Computed values

Within DFT-r2SCAN, Ta₂CSe in #164 is found to have an atomic volume of 16.3 Å³/atom.
Within r2SCAN+U, FeSn(BO₃)₂ in #148 is found to have an atomic volume of 9.9 Å³/atom.
BaHf₂N₃ in #164 was studied in DFT-PBEsol, where its atomic volume equals 13.8 Å³/atom.
Within r2SCAN+rVV10, CdSnSbP in #9 is found to have an atomic volume of 29.4 Å³/atom.
In₃AlO₆ in #148 was studied in DFT-HSE06, where its atomic volume equals 11.8 Å³/atom.
Within DFT-PBEsol, MgBeF₄ in #63 is found to have an atomic volume of 10.7 Å³/atom.
Within DFT-HSE06, inverse spinel copper(II) gallate in #74 is found to have an atomic volume of 10.2 Å³/atom.
NaZrSb in #129 was studied in DFT-r2SCAN, where its atomic volume equals 27.6 Å³/atom.
Within DFT-r2SCAN, NiRh₃O₈ in #69 is found to have an atomic volume of 10.0 Å³/atom.
Mo₁₀Ru₁₅Ir₁₄Zn₂₁ in #12 was studied in DFT-r2SCAN, where its atomic volume equals 14.0 Å³/atom.
Within DFT-r2SCAN, Sn₃I₄Br₂ in #43 is found to have an atomic volume of 43.2 Å³/atom.
Within DFT-r2SCAN, BiTi₂O₄ in #9 is found to have an atomic volume of 15.5 Å³/atom.
Ca₁₅RuO₁₆ in #229 was studied in DFT-r2SCAN, where its atomic volume equals 13.4 Å³/atom.
CuAlSiSe₄ in #82 was studied in r2SCAN+rVV10, where its atomic volume equals 22.8 Å³/atom.
Within DFT-r2SCAN, NaCl-type hafnium carbide is found to have an atomic volume of 12.5 Å³/atom.
Within DFT-r2SCAN, Ga₂Ge₂O₇ in #10 is found to have an atomic volume of 10.1 Å³/atom.
Within DFT-r2SCAN, BeGa2O4 in Cc is found to have an atomic volume of 11.2 Å³/atom.
Li₂SnBr₆ in #136 was studied in DFT-r2SCAN, where its atomic volume equals 27.4 Å³/atom.
MoSi2-type Au₂Al was studied in DFT-PBEsol, where its atomic volume equals 16.1 Å³/atom.
langasite-type Sr₃Al₃TaSi₂O₁₄ was studied in DFT-HSE06, where its atomic volume equals 12.8 Å³/atom.
CuRhO₂ in #194 was studied in r2SCAN+U, where its atomic volume equals 11.7 Å³/atom. When CuRhO2 (R-3m) is measured, the volume is 11.71 Å³/atom (diffraction).
Within r2SCAN+rVV10, Sc₄Se₅S in #22 is found to have an atomic volume of 23.4 Å³/atom.
Mg2ZnO3 in Immm was studied in r2SCAN+rVV10, where its atomic volume equals 9.3 Å³/atom.
Within DFT-r2SCAN, KTi2CO2 in P63/mmc is found to have an atomic volume of 11.5 Å³/atom.
Within r2SCAN+rVV10, LiMg₂AsI₂ in #164 is found to have an atomic volume of 27.9 Å³/atom.
SrTa4O11 in P6322 (no spin) was studied in DFT-r2SCAN, where its atomic volume equals 13.1 Å³/atom. Experiment gives SrTa4O11 (P6322) a volume of 13.05 Å³/atom (295 K, diffraction).
Ba₃₅GdGe₁₆O₄ in #6 was studied in DFT-r2SCAN, where its atomic volume equals 35.9 Å³/atom.
Within DFT-r2SCAN, Ga₃AlN₄ in #215 is found to have an atomic volume of 11.1 Å³/atom.
Within DFT-r2SCAN, TaRhGe in #62 is found to have an atomic volume of 15.2 Å³/atom.
RbY4Ge5 in Cmcm was studied in DFT-PBEsol, where its atomic volume equals 26.2 Å³/atom.
Within DFT-HSE06, ThHf₂O₆ in #62 is found to have an atomic volume of 13.4 Å³/atom.
Within r2SCAN+U, Mg₂Fe₃RhO₈ in #166 is found to have an atomic volume of 10.9 Å³/atom.